Simulation summary

Within r2SCAN+rVV10, NaCaSnBrCl4 (space group No. 14) is found to have a volume of 25.1 Å³/atom.
MgWSiN4 (space group No. 148) was studied in HSE06 hybrid DFT, where its calculated band gap equals 2.74 eV.
RbZnIn2P3 (space group No. 131) (temperature: 300, mass of: Rb, mass: 39.1) was studied in Boltzmann equation in the hybrid HSE06, with Rb's mass set to 39.1, where its mean lattice thermal conductivity at 300 K by the Boltzmann equation in HSE06, with one element's mass changed equals 0.98 W/(m K), its lattice thermal conductivity in its best direction at 300 K by the Boltzmann equation in HSE06, with one element's mass changed equals 1.09 W/(m K), its lattice thermal conductivity in its worst direction at 300 K by the Boltzmann equation in HSE06, with one element's mass changed equals 0.93 W/(m K), its ratio of the best direction's lattice thermal conductivity to the worst's at 300 K by the Boltzmann equation in HSE06, with one element's mass changed equals 1.18, its mean lattice thermal conductivity with one isotope of each element at 300 K by the Boltzmann equation in HSE06, with one element's mass changed equals 0.99 W/(m K) and its mean width of the phonons, as a share of their frequency, at 300 K by the Boltzmann equation in HSE06, with one element's mass changed equals 7.40 %.
orthorhombic lanthanum indate(100) surface was studied in r2SCAN meta-GGA, where its surface energy equals 1.16 J/m2.
KAlHF3 (space group No. 65) was studied in r2SCAN+rVV10, where its volume equals 12.3 Å³/atom.
CdGeTe2 (space group Pnma) was studied in r2SCAN+rVV10, where its calculated band gap equals 1.46 eV.
Within r2SCAN+rVV10 with independent particles and HSE06's gap, Na3Cu3SeS2 (space group No. 63) is found to have a spread of the onset of absorption between polarisations of 1.59 eV, an electronic permittivity by independent particles of 5.56 and a limiting solar efficiency of a film 500 nm thick of 18.7 %.
RbCuGeSe3 (space group P4cc) (temperature: 300) was studied in Boltzmann equation in PET-MAD, on a structure that the potential relaxed and DFT didn't, where its share of the lattice thermal conductivity that is tunnelling between modes at 300 K by the Boltzmann equation in a learned potential equals 40.26 %, its share of the heat-carrying phonons' scattering that is by four-phonon collisions at 300 K by the Boltzmann equation in a learned potential equals 12.8 %, its free path beyond which half of the heat is carried at 300 K by the Boltzmann equation in a learned potential equals 5.8 nm, its lattice thermal conductivity along a at 300 K by the Boltzmann equation in a learned potential equals 0.37 W/(m K), its lattice thermal conductivity along b at 300 K by the Boltzmann equation in a learned potential equals 0.37 W/(m K) and its lattice thermal conductivity along c at 300 K by the Boltzmann equation in a learned potential equals 0.82 W/(m K).
cubic barium chloride was studied in r2SCAN+rVV10, where its volume equals 32.3 Å³/atom. Experimentally, BaCl2 (Fm-3m) has a volume of 32.95 Å³/atom (diffraction).
Within r2SCAN meta-GGA, La8LuSc5Al2O24 (space group P-1) is found to have a volume of 12.9 Å³/atom.
Within r2SCAN meta-GGA, Ba4Ca2NdAgHf8O24 (space group No. 1) is found to have an energy of formation of -3.51 eV/atom.
r-BS (space group R-3m) was studied in optB86b-vdW, where its volume equals 13.7 Å³/atom.